GFN1-xTB (tight binding) predicts that cubic gallium monoarsenide (under biaxial strain of +1% in the (110) plane) has a volume of 24.4 Å³ per atom. In experiments on unstrained GaAs (F-43m), the volume is 22.59 Å³/atom (diffraction).

rev-vdW-DF2 gives H2MnO2 (C2/m) (+1% uniaxial strain along [100]) a largest spin moment on one atom of 4.468 μB, an energy relative to the unstrained cell of 0.077 meV/atom and a uniaxial stress, positive in tension of 0.893 GPa. Experiment gives unstrained H2MnO2 (trigonal, P-3m1) an ordered moment of 4.9 μB (for Mn, 4.2 K).

PBE predicts that NaCuCdTe2 (P-4m2) has a hole mass (harmonic mean over directions) of 0.154 m_e.

SevenNet-0 (machine-learned potential) predicts that MgAuGa (P-62m) has a volume of 18.1 Å³ per atom. In experiments on it, the volume is 17.62 Å³/atom (296 K, diffraction).

PBE+D3(BJ) predicts that ZrTiN2I2 (Pmm2, #25) (-1.6% strain applied along the [100] axis) has a volume of 21.9 Å³ per atom.

CHGNet 0.3.0 (machine-learned potential) predicts that Cd3BiNAs2 (P-6m2, #187) has a volume of 27.3 Å³ per atom.

RPBE predicts that fluorite cadmium difluoride has a volume of 14.2 Å³ per atom. Experiment gives it a volume of 13.03 Å³/atom (diffraction).

PBE predicts that In2AlAsSb2 (Imm2, #44) (remark: without LO-TO splitting) has a highest zone-center phonon of 303 cm⁻¹.